According to r2SCAN+rVV10, MnCo<sub>3</sub> [#123] ((001) in-plane biaxial strain of +1%) has a density of states N(E) averaged over approximately E<sub>F</sub> ± 0.2 eV of 0.780 states/eV per atom, a mean Fermi velocity ⟨v<sub>F</sub>⟩ of 2.847 10⁵ m/s, a spin polarization near the Fermi level of -64.11 % and a largest local magnetic moment (spin contribution) of 3.334 μB. As measured, unstrained Co0.75Mn0.25 (alloy, Fm-3m) has an ordered moment of 0.6 μB (for Co, average moment). At the r2SCAN meta-GGA level, TaNbVN<sub>3</sub> [#156] (-1.5% strain applied along the [0001] axis) shows a density of states N(E) averaged over approximately E<sub>F</sub> ± 0.2 eV of 0.101 states/eV per atom. According to DFT (PBEsol), Al<sub>2</sub>Cu [#164] has a density of states N(E) averaged over approximately E<sub>F</sub> ± 0.2 eV of 0.233 states/eV per atom and a mean Fermi velocity ⟨v<sub>F</sub>⟩ of 10.52 10⁵ m/s. At the revPBE level, IrPtCu [#156] shows a density of states N(E) averaged over approximately E<sub>F</sub> ± 0.2 eV of 1.289 states/eV per atom and a mean Fermi velocity ⟨v<sub>F</sub>⟩ of 3.388 10⁵ m/s. According to rev-vdW-DF2, InB4As5 [R3m] has a density of states N(E) averaged over approximately E<sub>F</sub> ± 0.2 eV of 0.207 states/eV per atom. According to r2SCAN meta-GGA, BaPt<sub>5</sub> [#191] has a density of states N(E) averaged over approximately E<sub>F</sub> ± 0.2 eV of 0.569 states/eV per atom. At the LAK level, NbTiMoN<sub>3</sub> [#38] ((001) in-plane biaxial strain of -1.6%) shows a density of states N(E) averaged over approximately E<sub>F</sub> ± 0.2 eV of 0.110 states/eV per atom. At the DFT (PBEsol) level, IrSi [#216] (pressurized to 12 GPa) shows a density of states N(E) averaged over approximately E<sub>F</sub> ± 0.2 eV of 0.341 states/eV per atom and a mean Fermi velocity ⟨v<sub>F</sub>⟩ of 8.955 10⁵ m/s. According to vdW-DF, YNi<sub>2</sub>P<sub>2</sub> [#139] has a density of states N(E) averaged over approximately E<sub>F</sub> ± 0.2 eV of 0.335 states/eV per atom. According to DFT-LDA, TiTaNbC3 [I4mm] (on the lattice of VTaNbC3) has a density of states N(E) averaged over approximately E<sub>F</sub> ± 0.2 eV of 0.311 states/eV per atom. According to optB88-vdW, MnCoAlSi [#216] (remark: doubtful) has a density of states N(E) averaged over approximately E<sub>F</sub> ± 0.2 eV of 0.683 states/eV per atom. According to DFT (PBEsol), Ag<sub>2</sub>Bi<sub>3</sub> [#164] has a density of states N(E) averaged over approximately E<sub>F</sub> ± 0.2 eV of 0.441 states/eV per atom. At the DFT (PBE) level, In<sub>2</sub>AlNAs<sub>2</sub> [#156] shows a density of states N(E) averaged over approximately E<sub>F</sub> ± 0.2 eV of 0.124 states/eV per atom. According to DFT (PBEsol), SrAg2BiP [I4mm] (on the lattice of SrPd2BiP) has a density of states N(E) averaged over approximately E<sub>F</sub> ± 0.2 eV of 0.353 states/eV per atom. At the DFT (PBEsol) level, Ta3WC4 [C2/m] (+3% biaxial strain in the (001) plane) shows a density of states N(E) averaged over approximately E<sub>F</sub> ± 0.2 eV of 0.387 states/eV per atom. At the revPBE level, Ni<sub>4</sub>MgGe [#187] (pressurized to 10 GPa) shows a density of states N(E) averaged over approximately E<sub>F</sub> ± 0.2 eV of 0.661 states/eV per atom. At the r2SCAN meta-GGA level, Ti<sub>4</sub>VCN<sub>4</sub> [#71] ((001) in-plane biaxial strain of -1.5%) shows a density of states N(E) averaged over approximately E<sub>F</sub> ± 0.2 eV of 0.430 states/eV per atom, an E<sub>strained</sub> − E<sub>unstrained</sub> of 8.747 meV atom⁻¹ and a mean in-plane stress σ<sub>∥</sub> (positive = tensile) of -9.999 GPa. According to DFT (PBEsol), WTiSSe3 [P3m1] (-1.5% biaxial strain in the (0001) plane) has a density of states N(E) averaged over approximately E<sub>F</sub> ± 0.2 eV of 0.250 states/eV per atom. According to DFT (PBE), Hf<sub>2</sub>TiN<sub>3</sub> [#164] (-4.5% (0001) biaxial strain, out-of-plane dimension fixed) has a density of states N(E) averaged over approximately E<sub>F</sub> ± 0.2 eV of 0.298 states/eV per atom. At the revPBE level, ordered W<sub>0.5</sub>Mo<sub>0.5</sub>N [#164] shows a density of states N(E) averaged over approximately E<sub>F</sub> ± 0.2 eV of 0.432 states/eV per atom and a mean Fermi velocity ⟨v<sub>F</sub>⟩ of 7.428 10⁵ m/s. According to DFT-LDA, CaSrCuO<sub>3</sub> [#44] has a density of states N(E) averaged over approximately E<sub>F</sub> ± 0.2 eV of 0.114 states/eV per atom. At the DFT-LDA level, PbNbO<sub>3</sub> [#221] shows a density of states N(E) averaged over approximately E<sub>F</sub> ± 0.2 eV of 0.377 states/eV per atom. At the r2SCAN meta-GGA level, ordered Sn<sub>0.25</sub>Ge<sub>0.375</sub>Si<sub>0.375</sub> [#6] (remark: doubtful) shows a density of states N(E) averaged over approximately E<sub>F</sub> ± 0.2 eV of 0.034 states/eV per atom. According to DFT (PBEsol), NiAs-type NiTe [#194] (remark: doubtful) has a density of states N(E) averaged over approximately E<sub>F</sub> ± 0.2 eV of 0.644 states/eV per atom and a mean Fermi velocity ⟨v<sub>F</sub>⟩ of 4.425 10⁵ m/s. According to DFT-LDA, WSiC<sub>2</sub> [#156] has a density of states N(E) averaged over approximately E<sub>F</sub> ± 0.2 eV of 0.351 states/eV per atom. According to DFT (PBE), MgAg<sub>2</sub>Sc [#225] has a density of states N(E) averaged over approximately E<sub>F</sub> ± 0.2 eV of 0.731 states/eV per atom, a mean Fermi velocity ⟨v<sub>F</sub>⟩ of 4.885 10⁵ m/s, a Hill shear modulus of 27.85 GPa, a Young's modulus (Voigt–Reuss–Hill average) of 74.14 GPa, a stiffness matrix element C11 of 92.91 GPa and a stiffness matrix element C12 of 63.39 GPa. According to PW91, Ba<sub>2</sub>TiPbO<sub>6</sub> [#123] (remark: doubtful) has a density of states N(E) averaged over approximately E<sub>F</sub> ± 0.2 eV of 0.048 states/eV per atom. At the DFT (PBEsol) level, Ba<sub>2</sub>TiTaO<sub>6</sub> [#225] shows a density of states N(E) averaged over approximately E<sub>F</sub> ± 0.2 eV of 0.221 states/eV per atom. According to DFT (PBE), Fe<sub>2</sub>Ni<sub>3</sub> [#166] ((0001) in-plane biaxial strain of +1.5%) has a density of states N(E) averaged over approximately E<sub>F</sub> ± 0.2 eV of 1.137 states/eV per atom, a spin polarization near the Fermi level of -69.56 % and a largest local magnetic moment (spin contribution) of 2.555 μB. At the DFT (PBE) level, Zr<sub>2</sub>CN [#166] shows a density of states N(E) averaged over approximately E<sub>F</sub> ± 0.2 eV of 0.260 states/eV per atom and a mean Fermi velocity ⟨v<sub>F</sub>⟩ of 8.048 10⁵ m/s. According to r2SCAN meta-GGA, LiAg2Tl [I4/mmm] (on the lattice of LiPd2Tl) has a density of states N(E) averaged over approximately E<sub>F</sub> ± 0.2 eV of 0.257 states/eV per atom and a mean Fermi velocity ⟨v<sub>F</sub>⟩ of 12.91 10⁵ m/s. At the AM05+SOC level, L10 CoPd shows a density of states N(E) averaged over approximately E<sub>F</sub> ± 0.2 eV of 1.388 states/eV per atom, a mean Fermi velocity ⟨v<sub>F</sub>⟩ of 2.733 10⁵ m/s and a largest local magnetic moment (spin contribution) of 1.964 μB. In the lab, CoPd (alloy, Fm-3m) shows an ordered moment of 2 μB (for Co, neutron diffuse scattering).